First-principles data

DFT (LDA) run on CdCl2-type CoCl2, sheet, 4 layers finished: work function φ = 5.82 eV
DFT (LDA) run on L11 PtCu (11-20), 4.1 Å film finished: work function φ = 5.25 eV
DFT-PBEsol run on PdNiGaAs (010) (space group Pmn21), 11.3 Å film finished: work function φ = 4.85 eV
DFT (LDA) run on PdNiGe2 (110) (space group Pmm2), 4.8 Å film finished: work function φ = 4.97 eV
DFT-PBE run on ZrTiSi2 (space group Pmc21), (010) surface, 10.4 Å film finished: work function φ = 3.76 eV
DFT (LDA) run on B2 NiAl (space group Pm-3m), (110) surface, 10.2 Å film finished: work function φ = 4.87 eV; vs lab value: work function = 4.8 eV (single crystal, (110) face)
DFT-HSE06 run on ZrSnSe2S2, sheet (remark: doubtful) finished: work function φ = 6.14 eV
DFT-r2SCAN run on CoFe (space group P2/c), (001) surface, 5.7 Å film finished: work function φ = 4.26 eV
DFT (LDA) run on MnTe (11-20) (space group P63/mmc), 6.1 Å film finished: work function φ = 4.63 eV; vs lab value: MnTe (P63mc): work function = 4.2 eV (film, UPS)
DFT-PBE run on Si2CGe (space group Pmn21), (110) surface, 9.2 Å film finished: work function φ = 4.29 eV
DFT-PBEsol run on Mg4PdZn (100) (space group C2/m), 20.1 Å film finished: work function φ = 2.55 eV
DFT-PBEsol run on Sc3In2N5 (100) (space group C2/m), 4.6 Å film finished: work function φ = 5.05 eV
DFT-PBEsol run on CoPtCu5 (space group Cm), (010) surface, 3.9 Å film finished: work function φ = 4.73 eV
r2SCAN+rVV10 run on MoSeTe (space group Pnma), sheet, 2 layers finished: work function φ = 4.73 eV
DFT-PBE run on Rh3Ni2 (100) (space group C2/m), 11.3 Å film finished: work function φ = 4.81 eV
DFT-PBEsol run on LiGaGe (11-20) (space group P63mc), 6.3 Å film finished: work function φ = 4.54 eV
DFT-PBE run on cubic CuSe2 (001), 6.1 Å film finished: work function φ = 5.19 eV
DFT-r2SCAN run on GaSe, substitutional As on the Se site in a sheet, 25% As (remark: doubtful) finished: work function φ = 5.35 eV
DFT-PBE run on YAlGe (100) (space group Cmcm), 8.1 Å film finished: work function φ = 3.51 eV
DFT (LDA) run on Fe2CoNi (110) (space group P4/mmm), 8.1 Å film finished: work function φ = 5.15 eV
DFT-PBEsol run on rock salt HfC (001) (space group Fm-3m), 9.2 Å film finished: work function φ = 4.07 eV; vs lab value: HfC (Fm-3m): work function = 4.63 eV
DFT-PBE run on ε-TiO (10-10), 7.1 Å film finished: work function φ = 3.01 eV; vs lab value: TiO (phase not stated): work function = 4.7 eV (photoemission spectroscopy)
AM05 run on LaYTe6, neutral Te vacancy (next to 4 Te and 2 Y) in a sheet, 32-atom cell finished: work function φ = 5.07 eV
DFT-PBEsol run on NaAgO (space group F-43m), (110) surface, 7.9 Å film finished: work function φ = 3.29 eV